Calculated properties

r2SCAN gives Cr2NiSe2S2 (C2/m) an electron density-of-states effective mass of 5.84 m₀, an electron effective mass in the lightest direction of 0.67 m₀, an electron effective mass in the heaviest direction of 9.57 m₀, a vertical energy gap from the conduction band edge to the next band up of 0.24 eV, a valence-band DOS effective mass of 0.85 m₀ and a lowest hole effective mass in any crystal direction of 0.46 m₀.
time-dependent LDA gives AuSrNa3 (Cmcm) a main EELS peak energy (TDDFT) of 5.9 eV.
r2SCAN predicts that AlZr5Sb3 (P6_3/mcm) has a ρ_calc of 7.37 g/cm3, an energy above the convex hull of competing phases of -17 meV per atom, a cohesion energy of 5.21 eV per atom and a N(E_F) of 0.46 per eV per atom.
r2SCAN gives K3Na3(NO2)Br5 (Cm) a magnetization M of 0.00 μB per atom.
r²SCAN+rVV10 predicts that InI2Cl (I4/mmm) has a magnetization M of 0.00 μB per atom.
PBEsol, at 300 K with vibrations predicts that PdLaGe (Pnma) has a finite-temperature volume V at 300 K (DFT-PBEsol, vibrations included) of 21.36 Å3/atom.
r2SCAN predicts that LiTe2 (P-3m1) has an energy width ΔE of the transparent range above the lowest plasmon resonance of 0.34 eV, an energy width of the hyperbolic regime of 0.06 eV, a C* value in CIELAB colour space of 5, a CIELAB L* of 89, an a* value of -4 and a b* color value (+ yellow, − blue) of -3.
r2SCAN predicts that LaSF (lanthanum fluorosulfide) (P4/nmm) has a ρ_calc of 5.51 g/cm3, an energy above the convex hull of competing phases of -43 meV per atom and a cohesion energy of 6.05 eV per atom. When LaSF (P4/nmm) is measured, the density is 5.54 g/cm³ (tetragonal PbFCl type, X-ray density).
vdW-DF-cx gives NbSe2Br2 (P-1) a magnetization M of 0.00 μB per atom.
DD-RSH-CAM with spin-orbit coupling predicts that Zn2CaP2 (P-3m1) has a calculated energy by which the lowest direct gap exceeds the band gap with the DD-RSH-CAM functional of 0.53 eV.
G0W0@r²SCAN gives Ba2ZrSnO6 (Fm-3m) a calculated G0W0 band gap to which the spectrum is shifted of 6.39 eV and a calculated E_g (G0W0) of 6.39 eV. Measurements on BaZr0.5Sn0.5O3 (alloy, Pm-3m) find a band gap of 4.2 eV (UV-vis diffuse reflectance at room temperature).
r²SCAN+rVV10 predicts that ZnIO6N (P3) has a ΔE_f of -0.63 eV per atom.
a learned potential, quasi-harmonic to first order, on a structure that the potential relaxed and DFT didn't predicts that YGe (Pnma) has a coefficient of linear thermal expansion parallel to c at 300 K (machine learning force field) of 7.8 ppm/K.
r²SCAN+rVV10 gives spinel CdLu2Se4 a ΔE_f of -1.71 eV per atom.
r2SCAN gives KNaZnO2 (C2/m) a ρ_calc of 3.57 g/cm3, an energy above the convex hull of competing phases of 28 meV per atom and a cohesion energy of 3.31 eV per atom.
r2SCAN gives NiRb2Te2 (Immm) a static dielectric constant κ of 9.5.
optB86b-vdW predicts that YGeTe3 (R-3) has a ΔE_f of -0.74 eV per atom.
r2SCAN gives MgAg2Cd (Fm-3m) a magnetization M of 0.00 μB per atom.
PBEsol gives La2CF (R-3m) a magnetization M of 0.00 μB per atom.
r2SCAN gives ThPt (Cmcm) a TDDFT reflectance at 58.4 nm of 8.8 %, a TDDFT reflectance at 30.4 nm of 1.79 %, a 1/α at 58.4 nm (TDDFT) of 7.6 nm and a 1/α at 30.4 nm (TDDFT) of 16.9 nm.
r2SCAN predicts that LiCa2C3H (P4/mbm) has a ρ_calc of 2.38 g/cm3, an energy above the convex hull of competing phases of -44 meV per atom and a cohesion energy of 4.80 eV per atom.
optB86b-vdW gives In2Hg3Se6 (P31m) a ΔE_f of -0.29 eV per atom.
PBEsol predicts that Zr2TiN3 (P-3m1) has an Allen–Dynes logarithmic average frequency of 32.0 meV, an intrinsic London penetration depth of 35 nm, a clean-limit coherence length of 79 nm, a superconducting gap anisotropy on the Fermi surface of 38 % and a product λ⟨ω²⟩ of EPC constant and mean square phonon frequency of 1093 meV².
r2SCAN gives HfGeSi (Cmcm) a ΔE_f of -0.52 eV per atom.
r2SCAN predicts that YRhH4 (C2/m) has a volume per atom of 9.3 Å3/atom.
r2SCAN gives AlHgLaSe4 (Ama2) a volume per atom of 26.8 Å3/atom.
r²SCAN, for the best-conducting or the mean polarisation gives AlCuMg (Pnma) (wavelength: 633, thickness: 10) an energy of the lowest-lying plasmon mode for the most conducting or the mean polarization of 14.39 eV.
PBEsol predicts that Rh5Tc (P4/mmm) has an electrical resistivity due to phonon scattering at 300 K along the least resistive direction of 8.14 μΩ cm, a resistivity anisotropy ρ_max/ρ_min of 1.96, a ρ_ph(77 K) from Ziman's resistivity formula of 1.40 μΩ cm, a phonon-limited (1/ρ)(dρ/dT) at T = 300 K of 0.366 % per K, a Drude transport lifetime τ_tr at T = 300 K of 9.3 fs and a ħω_p (PBEsol) of 7.35 eV.
r²SCAN+rVV10 predicts that KAgI2 (C2/c) has a volume per atom of 37.9 Å3/atom.
r²SCAN+rVV10 gives Rb2Bi2S3F2 (C2/m) a magnetization M of 0.00 μB per atom.
Boltzmann equation in PET-MAD, on a structure that the potential relaxed and DFT didn't predicts that LiNbO3-type magnesium titanate (R3c) (temperature: 300) has a relative weight of the Wigner coherence term in κ_lat at 300 K (BTE with an ML interatomic potential) of 5 %, a relative contribution of four-phonon processes to the scattering of heat-carrying modes at 300 K, from the Boltzmann transport equation with a machine-learned potential of 4 % and a phonon mean-free-path at a normalised accumulated thermal conductivity of 0.5 at 300 K (Peierls–Boltzmann equation, ML interatomic potential) of 25.8 nm.
r2SCAN predicts that MoIn2Ba3O9 (P-3m1) has a high-frequency dielectric constant of 4.76, a wavenumber of the lowest optical phonon at the Γ point of 25 1/cm and a highest zone-centre phonon wavenumber with the longitudinal-optical (LO) correction of 789 1/cm.